monoclinic Na2CO3 by MACE-MPA-0 (machine-learned potential) → mean atomic volume 12.2 Å³/atom; vs measured: volume = 11.39 Å³/atom (110 K, diffraction)
cubic Cu-Ru compound CuRu3 (Pm-3m, cubic) by PET-OMat-S (machine-learned potential) → mean atomic volume 13.5 Å³/atom